beta-quartz GeO2 [P6222]; WC; calculated Eg: 2.90 eV; vs experimental value: GeO2 (rutile, P42/mnm): band gap 4.68 eV (10 K, optical absorption)
K3NaSe2 [P-4m2]; DFT-PBE (remark: doubtful); reciprocal of the direction-averaged inverse hole effective mass: 3.151 m₀
(100) AlGaInAs3 surface [No. 44], t_film = 10.3 Å; DFT (LDA); calculated Eg: 0.67 eV
WSiC2 [No. 160]; DFT-PBEsol; density of states within about 0.2 eV of the Fermi energy: 0.393 states/eV per atom; Fermi velocity averaged over the Fermi surface: 3.451 10⁵ m/s
zinc-blende InAs [No. 216], point defect As_In (q = 0), As-rich environment, 32 atoms per supercell; MACE-MPA-0+D3(BJ) (machine-learned potential); formation enthalpy: 1.15 eV
Al2TaTi [No. 38], point defect V_Ta (q = 0) (site 3 of 3), vs. pure elements, 24 atoms/cell; DFT-PBEsol; formation enthalpy: 1.80 eV
rhombohedral FeBiO3 [No. 161], point defect V_O (q = 0), periodic cell with 40 atoms; optB88-vdW; total magnetic moment per cell: 0.000 Bohr magnetons; largest on-site spin moment: 3.627 Bohr magnetons
SiS2-type BeCl2, point defect Se_Cl, site fraction 1/20; r2SCAN+D3(BJ); cell parameter a: 5.151 angstrom; unit-cell edge length b: 9.848 angstrom; unit-cell parameter c: 5.213 angstrom; average distance from the dopant site to its 2 nearest neighbors: 2.206 angstrom; change in average atomic volume: 0.798 %